First-principles data

1. Li2AgSb (Fm-3m): RPBE formation energy -0.4 eV per atom
2. Ga4In2N3Sb3 (Cm): PET-MAD-S 1.6 (machine-learned potential) formation energy 0.0 eV per atom
3. willemite-II Si3N4 (I-43d): r2SCAN (remark: doubtful: it includes the strain energy of another functional's geometry) formation energy -1.2 eV per atom; vs experiment: Si3N4 (P63): formation enthalpy -828 kJ/mol (powder, 298.15 K, fluorine combustion calorimetry)
4. Hg5SSe2Te2 (Imm2, #44): LDA formation energy -0.2 eV per atom
5. In5BP6 (Cm, #8): r2SCAN formation energy -0.3 eV per atom
6. ilmenite-type LiNbO3 (R-3, #148): r2SCAN formation energy -2.8 eV per atom; vs experiment: LiNbO3 (rhombohedral, R3c): formation enthalpy -1342 kJ/mol, or -2.782 eV/atom (powder, 298 K, oxide melt solution calorimetry with thermochemical cycle)
7. BeGeS3 (R3m, #160): PBE+D3(BJ) formation energy -0.5 eV per atom
8. MgGeN2 (P3m1): PBEsol formation energy -0.5 eV per atom